First-principles data

At the r2SCAN+rVV10 level, the (11-20) surface of AgMnSe2 (P-3m1) (7.5 Å film) shows a surface energy of 0.65 J m-2.
At the PBEsol level, the (110) surface of Y4HfRh5 (P4/mmm) (7.0 Å film) shows a density of states N(E) averaged over approximately EF ± 0.2 eV of 0.702 states/eV per atom.
At the r2SCAN+D3(BJ) level, a 2D sheet of hexagonal ZrSe₂ (P-6m2) (layer count 1) shows an electron affinity (EA) of 5.55 eV. Measurements on ZrSe2 (P-3m1) find an electron affinity of 5.02 eV ((001) face, photoemission threshold minus known band gap).
According to HISS+SOC, monoclinic HgPbBaO₂Br₂(010) (Cm) (6.2-Å-thick slab) (remark: doubtful: it includes the strain energy of another functional's geometry) has a surface energy of 0.34 J m-2.
According to PBEsol, As substituting for Ge in IrNiGe2Si2 (R-3m) (1 in 8) has a substitution energy of 0.11 eV.
According to rev-vdW-DF2, a Ru_V center in L12 Co₃V (on 1 of 8 sublattice sites) has a density of states N(E) averaged over approximately EF ± 0.4 eV of 1.089 states/eV per atom.
According to PBEsol, RuCoNi2Al4 (P4/mmm) has a density of states N(E) averaged over approximately EF ± 0.4 eV of 0.410 states/eV per atom, a spin polarisation of the electronic states near the Fermi level of -2.25 % and a highest spin magnetic moment among all atomic sites of 0.532 Bohr magnetons.
According to PBEsol, monoclinic ordered Hg₀.₂₅Zn₀.₇₅S₀.₇₅Te₀.₂₅ (Cm) has an average volume per atom of 22.6 Å^3/atom.
At the PBEsol level, a slab model of the (010) surface of AuHfN (~10 Å thick, indexed on the ordered crystal's axes, outermost Au replaced by Hg) shows a work function of 3.96 eV.
According to PBEsol, a neutral In_Bi center in tetragonal BiIn (I4/m) (24-atom supercell, In-rich conditions) (remark: doubtful) has an energy of formation of 0.19 eV.
According to r2SCAN, vanadium incorporated on the Pt sublattice in A15 PtTi₃ (on 1 of 8 sublattice sites) has a density of states N(E) averaged over approximately EF ± 0.4 eV of 1.240 states/eV per atom.
According to HSE06, BaZnO2 (Pna21) has an average volume per atom of 17.2 Å^3/atom. When BaZnO2 (P3121) is measured, the volume is 17.00 Å³/atom (diffraction).